{"formula": "rock salt NbC", "case": "Nb-site Zr, 1 in 16", "xc": "DFT (PBEsol)", "ΔE_sub [eV]": -0.51}
{"formula": "BaSrTi2O6", "sg": "Imm2", "xc": "DFT (PBEsol)", "remark": "doubtful: it includes the strain energy of another functional's geometry", "ΔH_mix relative to BaTiO3 (Amm2) and SrTiO3 (Amm2) [meV per atom]": 7.568}
{"formula": "hexagonal TaSSe", "sg": "P6_3mc, no. 186", "case": "2D form, 2 layers", "xc": "SCAN", "DOS within ~0.2 eV of EF [states/eV per atom]": 0.750}
{"formula": "Li2ScBiS4", "sg": "C2/m", "case": "(010) surface, 5.7 Å film", "xc": "DFT-LDA", "remark": "doubtful: it includes the strain energy of another functional's geometry", "surface energy σ [J/m^2]": 1.08}
{"formula": "(0001)-oriented hexagonal close-packed Rh surface", "case": "4.4 Å film", "xc": "PET-OMat-S (machine-learned potential)", "surface energy σ [J/m^2]": 1.97}
{"formula": "tetragonal AlAs", "sg": "I-4m2, no. 119", "case": "under +1.5% of biaxial strain in the (001) plane", "xc": "rVV10", "calculated largest spacing between adjacent energy levels near the Fermi level [eV]": 1.332, "calculated energy of the lowest unoccupied state relative to the highest occupied state [eV]": 1.332, "experiment": "unstrained AlAs (F-43m): band gap = 2.16 eV (298 K)"}
{"formula": "tetragonal MoWO6", "sg": "P4mm, no. 99", "case": "W-site vanadium, 1 in 4", "xc": "DFT (PBEsol)", "remark": "doubtful", "total spin magnetic moment of the cell [μ_B]": 0.104, "maximum atom-resolved spin moment [μ_B]": 0.009}
{"formula": "PdSi", "sg": "Pmmn", "case": "(001) surface, 5.0 Å film", "xc": "DFT (PBEsol)", "calculated E_gap [eV]": 0.00, "experiment": "bulk PdSi (B31, Pnma): band gap = 0 eV (a metal, no gap)"}
{"formula": "AlSb", "sg": "F-43m", "case": "(110) surface, 19.8 Å film", "xc": "PET-MAD-S 1.6+D3(BJ) (machine-learned potential)", "surface energy σ [J/m^2]": 0.77}
{"formula": "monoclinic HfZr3S8", "sg": "Pm, no. 6", "case": "Zr-site Ta (site 1 of 3), 1 in 6", "xc": "SCAN", "remark": "doubtful: it includes the strain energy of another functional's geometry", "ΔE_sub [eV]": 2.89}
{"formula": "tetragonal CoRu", "sg": "P4/mmm, no. 123", "xc": "DFT (PBEsol)", "a-axis length [Å]": 2.556, "unit cell dimension c [Å]": 3.587}
{"formula": "Cu", "sg": "Fm-3m", "case": "(111) surface, 16.8 Å film", "xc": "RPBE", "remark": "doubtful: it includes the strain energy of another functional's geometry", "surface energy σ [J/m^2]": 1.05, "experiment": "Cu (Fm-3m): mean surface energy = 1.72 J/m² (solid at melting point)"}
{"formula": "triclinic Li4SeSO8", "sg": "P-1, no. 2", "xc": "r2SCAN meta-GGA", "remark": "doubtful", "harmonic average of the effective mass of holes over crystal directions [mₑ]": 8.618}
{"formula": "rhombohedral Ga2O3", "sg": "R-3, no. 148", "xc": "DFT (PBE)", "ρ_calc [g/cc]": 5.873, "average nearest-neighbor distance [Å]": 1.941, "a-axis length [Å]": 5.102, "unit cell dimension c [Å]": 14.11, "mean nearest-neighbour (NN) distance of gallium for a coordination number of 6 [Å]": 2.039, "experiment": "Ga2O3 (corundum, R-3c): density = 6.44 g/cm³ (calculated from unit cell)"}
{"formula": "trigonal InGa3S4", "sg": "P3m1, no. 156", "case": "S-site Cl (site 2 of 4), 1 in 16", "xc": "MACE-MPA-0+D3(BJ) (machine-learned potential)", "ΔE_sub [eV]": -0.43}
{"formula": "trigonal CuZnSSe", "sg": "P3m1, no. 156", "xc": "DFT (PBE)", "remark": "without LO-TO splitting", "top zone-centre optical mode [cm^-1]": 282}
{"formula": "(010)-oriented monoclinic RbAuI3 surface", "sg": "C2/m, no. 12", "case": "11.8 Å film", "xc": "SCAN", "remark": "doubtful: it includes the strain energy of another functional's geometry", "surface energy σ [J/m^2]": 0.13}
{"formula": "Al5P4As", "sg": "Imm2", "case": "(100) surface, 5.8 Å film", "xc": "r2SCAN meta-GGA", "ionization energy [eV]": 5.71}
{"formula": "Sc2In2AlN5", "sg": "R3m", "case": "neutral H interstitial, 40-atom cell", "xc": "DFT (PBE)", "calculated largest spacing between adjacent energy levels near the Fermi level [eV]": 1.841, "calculated energy of the lowest unoccupied state relative to the highest occupied state [eV]": 0.000}
{"formula": "monoclinic Si2COS", "sg": "Cc, no. 9", "xc": "DFT (PBE)", "cell volume per atom [Å³/atom]": 16.2}
{"formula": "(100)-oriented tetragonal ZrTiO4 surface", "sg": "I-4m2, no. 119", "case": "3.9 Å film", "xc": "DFT (PBEsol)", "E_vac − E_CBM [eV]": 3.68}
{"formula": "(010)-oriented monoclinic TaNbP2 surface", "sg": "Pc, no. 7", "case": "9.4 Å film", "xc": "DFT (PBEsol)", "average nearest-neighbor distance [Å]": 2.461, "separation of the film's two opposite outermost atomic planes [Å]": 8.398, "shortest nearest-neighbor distance [Å]": 2.362}
{"formula": "Ta3CN2", "sg": "R32", "xc": "DFT (PBE)", "a-axis length [Å]": 5.171, "unit cell dimension c [Å]": 8.658}
{"formula": "tetragonal CoPtGeSi", "sg": "P4mm, no. 99", "xc": "DFT (PBEsol)", "a-axis length [Å]": 3.284, "unit cell dimension c [Å]": 4.977, "ρ_calc [g/cc]": 10.97, "average nearest-neighbor distance [Å]": 2.365, "mean nearest-neighbour (NN) distance of cobalt for a coordination number of 6 [Å]": 2.453}
{"formula": "As4S3Se3", "case": "neutral S vacancy (site 2 of 3) in a sheet, 30-atom cell", "xc": "RPBE+D3", "remark": "doubtful", "E_vac − E_CBM [eV]": 4.26}
{"formula": "trigonal C3Si", "sg": "P3m1, no. 156", "case": "Si-site As, 1 in 9", "xc": "LAK", "remark": "doubtful: it includes the strain energy of another functional's geometry", "ΔE_sub [eV]": 4.38}
{"formula": "trigonal MgCdZnO3", "sg": "P3m1, no. 156", "case": "neutral Zn vacancy, 24-atom cell, from the pure elements", "xc": "PBE+D3", "remark": "doubtful: it includes the strain energy of another functional's geometry", "formation enthalpy [eV]": 5.49}
{"formula": "cubic Zn4TeS3", "sg": "P-43m, no. 215", "xc": "DFT (PBE)", "a-axis length [Å]": 5.630}
{"formula": "2H-MoTe2", "case": "2D form, 3 layers", "xc": "rev-vdW-DF2", "E_vac − E_CBM [eV]": 4.16, "experiment": "MoTe2 (P63/mmc): electron affinity = 4.14 eV (film, 5.6 nm, UPS valence edge combined with the Tauc gap)"}
{"formula": "(100)-oriented tetragonal SrAgNiAs2 surface", "sg": "I-4m2, no. 119", "case": "4.3 Å film", "xc": "DFT (PBEsol)", "average nearest-neighbor distance [Å]": 2.523, "separation of the film's two opposite outermost atomic planes [Å]": 3.262, "shortest nearest-neighbor distance [Å]": 2.336}
{"formula": "monoclinic MnRhP4", "sg": "P2/m, no. 10", "case": "neutral P antisite on the Mn site, 24-atom cell", "xc": "DFT-LDA", "DOS within ~0.4 eV of EF [states/eV per atom]": 0.281}
{"formula": "orthorhombic tridymite (SiO2)", "sg": "C222_1, no. 20", "case": "(110) face, 8.7 Å film", "xc": "DFT (PBE)", "E_vac − E_CBM [eV]": 3.08, "experiment": "SiO2 (amorphous): electron affinity = 0.9 eV (300 K, approximate)"}